Task: estimate the revPBE result for CoNi₃Si₈ (Pmmm) (remark: doubtful).
Answer: density of states within about 0.4 eV of the Fermi level 0.176 states/eV per atom

Q: What does DFT-PBEsol give for LiInO2 (P63/mmc) (remark: without LO-TO splitting)?
A: The top optical phonon is 911 cm⁻¹.

Q: What does DFT-PBEsol give for CaMg4Sc (P-6m2)?
A: The energy of formation is 0.0 eV per atom.

Q: What does DFT-PBEsol give for RhCuAl4 (P4/mmm) (at 9 GPa)?
A: The volume is 15 Å³ per atom.

Q: What does HSE06@PBE give for rutile HfO2 (P42/mnm) (-2% biaxial strain in the (001) plane)?
A: The calculated smallest direct gap is 5.864 eV.
Experimentally, unstrained HfO2 (monoclinic, P21/c) has a smallest direct gap of 5.61 eV (powder, 300 K, diffuse reflectance).

Q: What does PET-MAD-S 1.6 (machine-learned potential) give for CN₄Nb₄SiTa₄ (C222) (biaxially strained by -4.5% in the (001) plane)?
A: The volume is 12 Å³ per atom.

Task: estimate the DFT (r2SCAN) result for ordered HgSe₀.₇₅Te₀.₂₅ (P3m1) (using the Cd₄Se₃Te cell parameters).
Answer: elastic constant C44 10.14 GPa, Poisson's ratio (Hill average) 0.393, longitudinal speed of sound in a polycrystal 2.910 km/s, transverse speed of sound in a polycrystal 1.223 km/s and elastic Debye temperature 131.9 K

Q: What does PET-OMAD-S (machine-learned potential) give for ordered In₀.₅Al₀.₅Sb (P3m1) (uniaxial [11-20] strain of -1%)?
A: The lowest optical phonon at the zone centre (negative if imaginary) is 37.40 cm⁻¹.

Q: What does DFT-PBE give for titanium nitride (Fm-3m) (using the ZrN cell parameters)?
A: The bulk modulus is 88 GPa.
When unstrained TiN (cubic, Fm-3m) is measured, the bulk modulus is 325 GPa.

Task: estimate the DFT-PBE result for HfO₆Pb₂Ti (P4/mmm).
Answer: calculated smallest direct gap 1.657 eV

Task: estimate the DFT-PBEsol result for Br₆Cs₂GeHg (P4/mmm) (biaxially strained by -1% in the (001) plane).
Answer: lattice constant a 5.430 Å, lattice constant c 22.36 Å, density 5.130 g/cm³, mean distance to the nearest neighbour 2.931 Å, shortest distance from Hg to its first shell of neighbours 2.717 Å and longest distance from Hg to its first shell of neighbours 2.972 Å

Q: What does DFT (r2SCAN) give for KHgSb (P63/mmc) (remark: without LO-TO splitting)?
A: The top optical phonon is 127 cm⁻¹.

Q: What does PET-MAD-S 1.6 (machine-learned potential) give for Sb₂Sn₂Te₅ (P-1) (P-1 atomic arrangement with 50% mixed pairs)?
A: The volume is 34 Å³ per atom.

Q: What does DFT-PBE give for Y2CoGa8 (P4/mmm) (+1% uniaxial strain along [001])?
A: The lattice constant a is 4.235 Å, the lattice constant c is 11.26 Å, the density is 6.532 g/cm³, the mean distance to the nearest neighbour is 2.763 Å, the shortest distance from Ga to its first shell of neighbours is 2.484 Å and the longest distance from Ga to its first shell of neighbours is 3.053 Å.
In the lab, unstrained Y2CoGa8 (Ho2CoGa8 type, P4/mmm) shows a = 4.226, c = 11.04 Å.

Task: estimate the MS2 result for cubic F₆FeKRb₂.
Answer: net moment 0.5 μB per atom

Task: estimate the DFT-PBEsol result for ScAl3N4 (Cm) (remark: doubtful: it includes the strain energy of another functional's geometry).
Answer: energy of formation -1.5 eV per atom

Q: What does DFT (LDA) give for MoO₅W (Amm2)?
A: The density of states within about 0.2 eV of the Fermi level is 0.315 states/eV per atom.

Task: estimate the MACE-MPA-0+D3(BJ) (machine-learned potential) result for BN (F-43m) (+1.2% uniaxial strain along [110]).
Answer: energy relative to the unstrained cell 1.869 meV/atom and uniaxial stress, positive in tension 8.548 GPa

Task: estimate the PET-OMat-S (machine-learned potential) result for Pt2Ni2GeSi3 (P4mm) (-1% biaxial strain in the (001) plane).
Answer: volume 14 Å³ per atom

Task: estimate the DFT-PBEsol result for CMn₃Zn (Pm-3m) (antiferromagnetic order between adjacent (111) planes).
Answer: net moment 0.0 μB per atom
Measurements on CMn3Zn (perovskite, Pm-3m) find a saturation moment per atom of 0.6 μB.

Task: estimate the PBE+D3(BJ) result for Al₂SSe₂ (P3m1) (at 3 gigapascals).
Answer: volume 19 Å³ per atom

Q: What does DFT-PBE give for Ga₂O₆Zn₃ (R3m) (biaxially strained by +2% in the (0001) plane)?
A: The calculated band gap is 0.8 eV.

Q: What does MACE-MPA-0 (machine-learned potential) give for ordered W₀.₇₅Mo₀.₂₅B₂ (P3m1)?
A: The lowest optical phonon at the zone centre (negative if imaginary) is 74.32 cm⁻¹.

Task: estimate the DFT (r2SCAN) result for Li₂O₇SrTa₂ (I4/mmm) (using the Li₂CaTa₂O₇ cell parameters).
Answer: hole mass (harmonic mean over directions) 1.512 m_e